Computed values

compound	symmetry	case	lab value	theory	remark	theoretical band gap [eV]
ordered CdSe0.5Te0.5	I-42d	at 0.5 GPa	-	WC	-	0.52
InPd3	Pm-3m	+1.6% uniaxial strain along [110]	-	DFT-HSE06	-	0.00
bismuth disulfide (BiS2)	P-1	on the lattice of BiSe2	BiS2 (monoclinic high-pressure phase, C2/m): band gap = 1.1 eV (powder, UV-Vis-NIR spectroscopy)	PBEsol+D3(BJ)	-	0.67
AcCuSeO6	P312	on the lattice of AcCuTeO6	-	r2SCANh	-	1.96
KTe	Pbam	-2.4% biaxial strain in the (001) plane	-	DFT-HSE06	-	1.59
L12 Pd3Sn	Pm-3m	+3% biaxial strain in the (110) plane, other dimensions held	-	DFT-HSE06	-	0.00
ordered SnS0.25Se0.25Te0.5	R3m	+3.6% biaxial strain in the (11-20) plane	-	optB88-vdW	doubtful: the cells may differ in a second way, such as a distortion that only some of them made, so their differences needn't come from the stated change	0.25
GaKSSe	R3m	-	-	r2SCAN+D4	-	1.48
ordered LaSe0.75S0.25	Pm-3m	on the lattice of Y4Se3S	-	DFT-HSE06	-	0.00
IrSnTe	P21/c	-	-	GAM	doubtful: the gap is so narrow that the bands may be crossed or inverted	0.05
VCdMgO4	Cm	-	-	DFT (LDA)	doubtful: the gap is so narrow that the bands may be crossed or inverted	0.11
loellingite iron diarsenide	-	-	band gap = 0.22 eV	DFT-PBEsol	-	0.25
PtHfSi	F-43m	+1% uniaxial strain along [001]	-	DFT-HSE06	-	1.79
ordered In0.75Al0.25As0.5Sb0.5	Pmm2	-	-	AM05	-	0.00
Cu2ZnPbS4	I-42m	-	-	optB88-vdW	-	0.00
ordered WVSi1.5Ge0.5	Pm	on the lattice of W2Ti2Si3Ge	-	HISS	-	0.00
Sc7InN8	P4/mmm	-	-	r2SCAN+D3(BJ)-ATM	-	0.45
Al3NiRh2	P4/mmm	-	-	optB86b-vdW	-	0.00
K2ZrClI3Br2	Cm	-	-	PBE0	doubtful: this method may have relaxed the cell to another structure than the given one	3.70
ZnLi2F4	I4/mmm	-	-	B3PW91	-	6.92
ilmenite-type zinc metatitanate	R-3	-	band gap = 3.1 eV	DSH	-	5.69
ordered ScTe0.5Se1.5	P1	-	-	DFT-HSE06	-	0.74
PbGe2Si5	R3m	-	-	DFT-r2SCAN	-	0.00
CaAsO2Cl	P21/m	-	-	DFT-PBEsol	-	3.52
Pt2MoZr3	P4/mmm	-	-	TPSS	-	0.00
BaCaAg4S4	C2/m	-	-	LDA (VWN)	-	0.50
ordered Sr0.5Ca0.5BiBS4	Cm	-	-	DFT-HSE06	-	2.79
cadmium orthosilicate (Cd2SiO4)	I4/mmm	on the lattice of Sr2SiO4	-	DFT-PBEsol	doubtful: the gap is so narrow that the bands may be crossed or inverted	0.06
SnPS3	R-3	-3% uniaxial strain along [11-20]	-	evGW0@PBEsol	doubtful: the cells may differ in a second way, such as a distortion that only some of them made, so their differences needn't come from the stated change	2.12
ordered Ga1.5Al0.5NP	Cm	+1.5% uniaxial strain along [010], other dimensions held	-	DFT-HSE06	-	0.91
In2MgSeSTe2	P1	-	-	r2SCANh	-	2.07
ordered In0.5Al0.5P0.25Sb0.5As0.25	C2	-	-	DD-RSH-CAM+SOC	-	1.37